DFT results

AlLiNi₂O₆ (No. 12) was studied in r2SCAN+rVV10, where its bulk modulus equals 92 GPa.
Cu₂InTi₂ (No. 127) (without spin polarization) was studied in r2SCAN, where its bulk modulus equals 132 GPa.
CoSnSb (Pmn21) was studied in r2SCAN, where its bulk modulus equals 94 GPa.
Within PBE, cubic perovskite F₃KZn (No. 221) is found to have a bulk modulus of 70 GPa. In experiments on it, the bulk modulus is 79.97 GPa (cubic perovskite, 295 K, adiabatic, from single-crystal elastic constants, ultrasonic pulse).
Ge₂HoRu₅V (No. 123) was studied in PBE, where its bulk modulus equals 184 GPa.
Within r2SCAN+rVV10, RbS₂Sc (No. 166) is found to have a bulk modulus of 55 GPa.
Os₆Re (No. 62) was studied in r2SCAN, where its bulk modulus equals 426 GPa.
Within r2SCAN, LiS₂Ta (No. 160) is found to have a bulk modulus of 90 GPa.
Within PBE, Pd₁₀Sn₅Tm₂Zr₃ (No. 166) is found to have a bulk modulus of 124 GPa.
AuCsSb (No. 194) was studied in r2SCAN, where its bulk modulus equals 32 GPa.
Au₂GaMg (No. 194) was studied in PBE, where its bulk modulus equals 92 GPa.
ordered LaHg₁.₅Zn₀.₅ (No. 191) was studied in r2SCAN, where its bulk modulus equals 59 GPa.
OSb₂Sc₄ (No. 139) was studied in r2SCAN, where its bulk modulus equals 90 GPa.
Within r2SCAN, BCePt₂ (No. 180) is found to have a bulk modulus of 144 GPa.
CdCl₂O₅V₂ (No. 12) was studied in r2SCAN+rVV10, where its bulk modulus equals 60 GPa.
SbSi₇ (No. 121) was studied in PBE, where its bulk modulus equals 76 GPa.
FeHO₂ (No. 29) was studied in r2SCAN+U, where its bulk modulus equals 172 GPa. Experiment gives FeHO2 (goethite, Pnma) a bulk modulus of 140.3 GPa (298 K, fitted with K' = 4.6, diamond anvil cell XRD).
Within r2SCAN+rVV10, RbSeTl (No. 156) is found to have a bulk modulus of 19 GPa.
Y2Ni2Sn (P4/mbm) (no spin) was studied in r2SCAN, where its bulk modulus equals 92 GPa.
Within r2SCAN, BHfIr₆Ti (No. 129) is found to have a bulk modulus of 305 GPa.
Sr2RhC2 (P-3m1) was studied in r2SCAN, where its bulk modulus equals 68 GPa.
half-Heusler CdLiSb was studied in r2SCAN+rVV10, where its bulk modulus equals 45 GPa.
Within r2SCAN, BMn₃P₂Ti₃ (No. 189) is found to have a bulk modulus of 144 GPa.
CuZr₂ (No. 140) (without spin polarization) was studied in r2SCAN, where its bulk modulus equals 114 GPa.
Within r2SCAN, Li₃O₄Sb (No. 12) is found to have a bulk modulus of 93 GPa.
MnSi₄V (No. 123) was studied in r2SCAN, where its bulk modulus equals 179 GPa.
Within PBE, Ir₆TaZn (No. 225) is found to have a bulk modulus of 295 GPa.
Within r2SCAN+rVV10, sulvanite-type Cu3TaSe4 (P-43m) is found to have a bulk modulus of 41 GPa.
Within r2SCAN, CsTlCd2Cl6 (P21/m) (no spin) is found to have a bulk modulus of 16 GPa.
Ni₂Sn₂Y (No. 11) was studied in PBE, where its bulk modulus equals 98 GPa.
Al₄C₄Si (No. 186) was studied in r2SCAN, where its bulk modulus equals 163 GPa. As measured, Al4C4Si (P63mc) has a bulk modulus of 182 GPa (powder, 295 K, energy-dispersive synchrotron X-ray diffraction to 6 GPa).
Within r2SCAN+U, Ba₂LuO₆W (No. 139) is found to have a bulk modulus of 156 GPa.